strontium zinc oxide (No. 166) by GGA-PBEsol => volume per atom 18.6 A^3/atom; vs expt.: SrZnO2 (Pnma): volume 13.90 Å³/atom (diffraction)
Na3PuO4 (No. 69), +2.4% isotropic strain within the (001) plane by GGA-PBEsol => volume per atom 13.5 A^3/atom; vs expt.: unstrained Na3PuO4 (Fmmm): volume 13.32 Å³/atom (298 K, diffraction)
NiRhAl4 (No. 156) by r²SCAN => volume per atom 14.1 A^3/atom
Ba2CN2H2 (No. 164) by rev-vdW-DF2 => volume per atom 20.3 A^3/atom
Ti2V2C3 (R3m), +1% biaxial strain in the (0001) plane by GFN1-xTB (tight binding) => volume per atom 10.1 A^3/atom
MgBeHg4Se6 (No. 156) by r²SCAN => volume per atom 27.0 A^3/atom
LaZn3Al (No. 107) by LDA => volume per atom 18.6 A^3/atom
W4Se5S3 (No. 8), ε_[010] = +0.75%, uniaxial by rev-vdW-DF2 => volume per atom 19.8 A^3/atom
SrRhAg2F8 (No. 119), under 8 GPa pressure by PET-OMat-S (machine-learned potential) => volume per atom 13.0 A^3/atom
Cu6Sn (No. 166) by SOGGA => volume per atom 12.7 A^3/atom
ZrSi6C3Ge4 (Imm2) by GGA-PBEsol => volume per atom 16.4 A^3/atom
LuTaSe4 (No. 13) by r²SCAN => volume per atom 24.5 A^3/atom
CaCo3CuB (P6/mmm), +0.75% biaxial strain in the (0001) plane by PET-OMat-S (machine-learned potential) => volume per atom 12.8 A^3/atom
HfSnSeTe3 (No. 6) by r²SCAN+rVV10 => volume per atom 31.2 A^3/atom
Ir3CuZn4 (No. 69) by GGA-PBEsol (remark: doubtful: it relaxed to a cell whose proportions differ from the given one's by over 8%) => volume per atom 13.1 A^3/atom
AlCoSe3 (No. 36) by r²SCAN => volume per atom 18.8 A^3/atom
Ta11NbCr4 (No. 221), ε_[111] = +2%, uniaxial by r²SCAN => volume per atom 16.4 A^3/atom
ScNbMnFe (No. 131), +4.5% isotropic strain within the (001) plane by MS-PBEl => volume per atom 15.5 A^3/atom
Ti8CoPd3 (No. 123) by GGA-PBEsol => volume per atom 15.1 A^3/atom
Heusler Co2MnGa (No. 225) by LDA => volume per atom 10.9 A^3/atom
NbHf2O6 (P42/mnm) by GGA-PBEsol => volume per atom 12.1 A^3/atom
Co3Ag4Cu5 (No. 156) by EAM (force field) => volume per atom 13.7 A^3/atom
IrNiFe2Ag3 (Cm) by r²SCAN => volume per atom 14.7 A^3/atom
CoNi3Ge2 (No. 99) by r²SCAN => volume per atom 11.9 A^3/atom